## Pb4SiGe3 (R3m)
DFT-HSE06 results
formation energy: 0.3 eV/atom

## tetragonal Al3PTe2 (No. 139)
DFT-PBEsol results
formation energy: -0.2 eV/atom

## monoclinic ScBr2I (No. 12)
DFT-r2SCAN results
remark: doubtful: it includes the strain energy of another functional's geometry
formation energy: -1.6 eV/atom

## tetragonal Co2AlRu3Cu2 (No. 107)
optB86b-vdW results
remark: doubtful: it includes the strain energy of another functional's geometry
formation energy: 0.1 eV/atom

## rhombohedral KHF2 (No. 166)
SevenNet-0 (machine-learned potential) results
formation energy: -2.3 eV/atom
experiment: KHF2 (I4/mcm): formation enthalpy -927.8 kJ/mol (298.15 K, evaluated thermochemical table)

## tetragonal Ti2Mo (No. 139)
RPA@PBEsol results
remark: doubtful: it includes the strain energy of another functional's geometry
formation energy: 0.0 eV/atom

## MAX-phase Sc2GaC
DFT-PBEsol results
formation energy: -0.6 eV/atom

## trigonal Nb2W2CN3 (No. 156)
optB88-vdW results
remark: doubtful: it includes the strain energy of another functional's geometry
formation energy: -0.8 eV/atom

## tetragonal ScRhZn2 (No. 139)
r2SCAN-L results
formation energy: -0.6 eV/atom

## NaLiH2S2 (C2)
DFT-HSE06 results
remark: doubtful: it includes the strain energy of another functional's geometry
formation energy: -0.8 eV/atom

## hexagonal TiAl3 (No. 194)
DFT (LDA) results
remark: doubtful: it includes the strain energy of another functional's geometry
formation energy: -0.3 eV/atom
experiment: TiAl3 (I4/mmm): formation enthalpy -34 kcal/mol, or -0.369 eV/atom

## TiNiCo4 (F-43m)
optB88-vdW results
formation energy: -0.1 eV/atom

## trigonal SrInGeH (No. 156)
MACE-MPA-0 (machine-learned potential) results
formation energy: -0.4 eV/atom

## orthorhombic NaZnCl3 (No. 36)
PET-MAD-S 1.6+D3(BJ) (machine-learned potential) results
formation energy: -1.7 eV/atom

## Li2InAlTe4 (I-4)
DFT-PBEsol results
formation energy: -0.6 eV/atom

## tetragonal PdPtGe (No. 129)
SevenNet-0 (machine-learned potential) results
formation energy: -0.5 eV/atom

## monoclinic LaYO3 (No. 11)
DFT-r2SCAN results
formation energy: -3.7 eV/atom

## Zn5S2Te3 (Imm2)
r2SCAN+D3(BJ)+SOC results
remark: doubtful: it includes the strain energy of another functional's geometry
formation energy: -0.7 eV/atom

## cubic Cu4InSn (No. 216)
DFT-PBEsol results
formation energy: 0.0 eV/atom

## orthorhombic MgZr3Pt2PdAl2 (No. 38)
PET-OMat-S (machine-learned potential) results
formation energy: -0.9 eV/atom

## tetragonal TaRu3Al2 (No. 123)
MS-B86bl results
formation energy: -0.7 eV/atom

## cubic NbFe4Au (No. 216)
DFT-PBEsol results
formation energy: -0.1 eV/atom

## cubic NaLi3TiS4 (No. 215)
LAK results
formation energy: -1.5 eV/atom

## trigonal Al4NP2Sb (No. 156)
DFT-r2SCAN results
formation energy: -0.5 eV/atom